compound	space group	case	theory	remark	result	lab value
Mn2NCl	P3m1	spins alternating (11-20) planes	GGA-PBE	-	V/N 14.8 Å3/atom	-
rock-salt PbTe	-	+0.8% equibiaxial strain in (111)	HSE	-	calculated Eg 0.90 eV	unstrained PbTe (rock salt, Fm-3m): band gap 0.19 eV (4 K, earlier experiment)
GeSc2SeTe3	Imm2	-	GGA-PBE	-	mass per unit volume 5.274 g cm⁻³; average nearest-neighbor distance 2.780 angstrom; a-axis lattice constant 5.810 angstrom; b lattice parameter 5.892 angstrom; c-axis length 11.48 angstrom; first-shell ⟨d⟩ at the Sc site 2.897 angstrom	-
Ba2InNbO6	P4/mmm	-	GGA-PBEsol	-	E_f -2.64 eV atom⁻¹	-
CoB	Pnma	-2.4% uniaxial strain along [010]	GGA-PBEsol	doubtful	DOS near EF (about ±0.2 eV) 0.271 states/eV per atom	-
GaAlN2	P3m1	uniaxial strain ε = -1.5% along [11-20]	HSE06@PBE	-	calculated smallest valence-to-conduction band gap at the same k-point 4.364 eV	-
SiC3O8	C2	-	r²SCAN	-	hole effective mass mh* harmonically averaged over directions 1.811 m_e	-
RbO	Fm-3m	-	WC	-	DOS near EF (about ±0.2 eV) 3.394 states/eV per atom; Fermi-surface average of vF 1.438 10⁵ m/s; total-energy difference E − E_P-62m 591.3 meV per atom	-
W2N	P-31m	-1% equibiaxial strain in (0001)	GGA-PBE	-	εzz (z normal to the (0001) plane) 1.395 %	-
RuNbO4	Cmmm	+1.2% equibiaxial strain in (001)	GGA-PBE	-	a-axis lattice constant 6.778 angstrom; b lattice parameter 6.815 angstrom; c-axis length 3.016 angstrom; mass per unit volume 6.150 g cm⁻³; average nearest-neighbor distance 2.022 angstrom; min. Ru–1NN distance 2.036 angstrom	-
Rh	Fm-3m	-	GGA-PBEsol	-	V/N 13.4 Å3/atom	volume 13.75 Å³/atom (diffraction)
Co3Pt2Ni3	Pm	-	GGA-PBE	doubtful: it includes the strain energy of another functional's geometry	E_f 0.04 eV atom⁻¹	-
Ru2CuAl5	Pmm2	-	GGA-PBEsol	-	V/N 13.7 Å3/atom	-
pyrite-type SnO2	Pa-3	+1% equibiaxial strain in (111)	GGA-PBE	-	strain energy per atom 2.256 meV per atom; average in-plane stress (tensile positive) 3.350 GPa	-
Sc2PbSnO6	R-3	-	GGA-PBE	without LO-TO splitting	highest-frequency Γ mode without LO–TO splitting 646 1/cm	-
Cu2NiSnS4	I-4	-	GGA-PBE	-	calculated Eg 0.00 eV	Cu2NiSnS4 (phase not stated): optical gap 1.35 eV (direct, Cu-rich and Ni-poor film, Tauc plot)
Mg3ZnO4	Cmmm	-	LAK	-	calculated Eg 4.44 eV	-
EuH2	Pnma	-	MACE-MPA-0 (machine-learned potential)	-	E_f -0.66 eV atom⁻¹	-
Ga6Al2P7As	P3m1	-	PBEsol+D3(BJ)	doubtful: it includes the strain energy of another functional's geometry	E_f -0.36 eV atom⁻¹	-
2H-AgInO2	P63/mmc	-3% equibiaxial strain in (0001)	DFT-LDA	-	lowest zone-center optical phonon frequency (negative if imaginary) 23.81 1/cm	-
Sr3Ti2SnO9	P-3m1	-	MACE-MPA-0 (machine-learned potential)	without LO-TO splitting	highest-frequency Γ mode without LO–TO splitting 784 1/cm	-
TaWO4	I-4m2	-	PET-MAD-S 1.6 (machine-learned potential)	-	V/N 11.4 Å3/atom	-
Sr2AlTaO6	P4/mmm	-	SevenNet-l3i5+D3(BJ) (machine-learned potential)	-	V/N 12.2 Å3/atom	-
YAlO3	R-3c	-	MACE-MPA-0 (machine-learned potential)	-	lowest zone-center optical phonon frequency (negative if imaginary) 50.48 1/cm	-